compound, space group, case, experiment, functional, remark, result
Th3Si2, P4/mbm, -, -, r²SCAN+SOC, -, DOS near E_F (about ±0.2 eV) 0.772 states/eV per atom
antifluorite Be2B, Fm-3m, "(311) surface, 11.0 Å film", -, PET-OMat-S (machine-learned potential), -, surface energy γ 2.65 J/m²
Na2Te, Fm-3m, "(111) surface, 8.2 Å film", -, DFT-LDA, -, average distance from each atom to its closest neighbor 3.046 angstrom; height difference between the highest and lowest nuclei in the film 5.895 angstrom; minimum atomic pair distance r_min 3.026 angstrom
Al6Te2SSe3, -, "As_Se center (site 2 of 2) in a sheet, 1 of 9 replaced", -, DFT (PBE), doubtful, conduction band minimum below the vacuum level 5.01 eV
ordered W0.5Mo0.5Te2, Pm, "free-standing 2D crystal, 2-layer stack", -, optB88-vdW, doubtful: it includes the strain energy of another functional's geometry, energy of cleavage 0.28 J/m²
ordered WS1.5Se0.5, P-3m1, "As_Se center, 1 of 6 replaced", -, PBE+D3(BJ), -, theoretical width of the largest electronic gap close to E_F 0.648 eV; theoretical energy gap between occupied and unoccupied states 0.000 eV
ordered Ga0.5Al0.5N, P3m1, "(11-20) surface plane, 7.9 Å thin film", -, PBE+D4, doubtful: it includes the strain energy of another functional's geometry, surface energy γ 2.43 J/m²
AlVC2, P3m1, "Ti_V center (5-fold site), (0001) biaxial strain ε_∥ = +2% (ordered-cell indexing), 1 of 8 sublattice sites", -, DFT (PBEsol), -, lattice constant a 3.465 angstrom; unit-cell edge length c 8.324 angstrom; average nearest-neighbor distance at the 5-coordinate dopant site 2.078 angstrom; relative change in volume per atom 0.619 %
ordered Ni2Ge0.5Si0.5, -, "slab cut parallel to the (010) plane, ≈10-Å-thick layer, indices in the ordered crystal's lattice basis", -, DFT-LDA, -, work function 4.88 eV
ThRu₂, I4₁/amd, "barium-for-thorium substitution, 25% Ba doping, +1% biaxial strain in the (001) plane", -, DFT (PBEsol), "doubtful: the average over energy may be far from the value at the Fermi level itself, and can even change the other way", DOS near E_F (about ±0.4 eV) 1.256 states/eV per atom
Hf2CO, R-3m, -, -, DFT (PBEsol), -, B_0 225 GPa
ZnF2, Pbcn, -, ZnF2 (P42/mnm): band gap 7.0 eV, r²SCAN0+D4, -, theoretical width of the largest electronic gap close to E_F 7.527 eV; theoretical energy gap between occupied and unoccupied states 7.527 eV
ordered Hf0.5Zr0.5N, P3m1, -, -, optB88-vdW, doubtful: it includes the strain energy of another functional's geometry, formation energy per atom -2.06 eV/atom
CaPd5, P6/mmm, "Au_Pd center (8-fold site), 1 of 30 replaced", -, DFT-LDA, -, DOS near E_F (about ±0.4 eV) 0.802 states/eV per atom
Ruddlesden–Popper Sr3Ti2O7, -, -, "a = 3.899, c = 20.315 Å (295 K, powder XRD)", DFT (PBE), -, lattice constant a 3.933 angstrom; unit-cell edge length c 20.47 angstrom
α-NiS, P63/mmc, "(11-20) surface, 6.8 Å film", -, r2SCAN meta-GGA, -, DOS near E_F (about ±0.4 eV) 0.897 states/eV per atom
CSi2N4, P21/m, "(010) surface, 6.9 Å film", -, HSE06@PBE, -, conduction band minimum below the vacuum level 3.89 eV
HFeSe2, Pnma, -, -, DFT (PBEsol), -, atomic volume 14.2 Å³ per atom
Sc3AlIn2N6, C2/m, -, -, DFT (PBEsol), doubtful: it includes the strain energy of another functional's geometry, enthalpy of mixing ΔH_mix from the C2/m end members ScInN2 and ScAlN2 40.22 meV atom⁻¹
In4Ga2P3As3, P3m1, -, -, PET-MAD-S 1.6+D3(BJ) (machine-learned potential), -, formation energy per atom -0.37 eV/atom
Ni2TlS2, I4/mmm, "(101) surface plane, 3.6 Å thin film", -, DFT (PBEsol), -, work function 4.65 eV
HfNbC2, P4/mmm, -, -, SevenNet-0 (machine-learned potential), -, formation energy per atom -0.80 eV/atom
AuPdSn2, P-3m1, "(11-20) surface plane, 4.2 Å thin film", -, DFT (PBEsol), doubtful: it includes the strain energy of another functional's geometry, surface energy γ 0.83 J/m²
ordered Ba0.75Sr0.25S, Pm-3m, "Mg_Sr center, 1 of 4 replaced", -, PET-MAD-S 1.6 (machine-learned potential), -, ΔE_sub 2.69 eV
yttrium monochloride, -, "Se_Cl center in a sheet, 1 of 18 replaced", -, DFT (PBEsol), -, lattice constant a 3.699 angstrom; thickness between the outermost atoms 6.408 angstrom; average nearest-neighbor distance at the 3-coordinate dopant site 2.725 angstrom; change in the in-plane area per atom 2.132 %
IrMn, P4/mmm, "(110) surface plane, 9.2 Å thin film", -, DFT (PBEsol), doubtful, work function 5.01 eV
In2PBr, Pmn21, -, -, PBE+D3(BJ), -, arithmetic mean of the Voigt and Reuss shear moduli 9.74 GPa; polycrystalline Young's modulus (Hill) 24.80 GPa; isotropic Poisson ratio (VRH) 0.273
gallium orthoniobate, C2/m, "(100) surface plane, 6.0 Å thin film", -, DFT (PBEsol), -, theoretical energy band gap 3.66 eV
Ti2RuAl, P4/mmm, -, -, DFT (PBEsol), -, lattice constant a 3.112 angstrom; unit-cell edge length c 6.144 angstrom; ρ 6.247 g/cm3; average distance from each atom to its closest neighbor 2.659 angstrom; minimum atomic pair distance r_min 2.633 angstrom
zinc-blende carborundum, -, "Bi_Si center, 1 of 27 replaced", -, SevenNet-l3i5 (machine-learned potential), -, ΔE_sub 5.34 eV
Hf3TiS8, P2/m, "neutral S vacancy (site 1 of 3), 24-atom cell", -, r²SCAN+D3(BJ), -, "avg. 1NN radial relaxation around the defect (+ outward, − inward) 0.344 angstrom; displacement d_max of the most displaced host atom 0.356 angstrom"
Al3PAs2, Imm2, -, -, LAK, -, hole conductivity effective mass (directional harmonic mean) 0.319 m0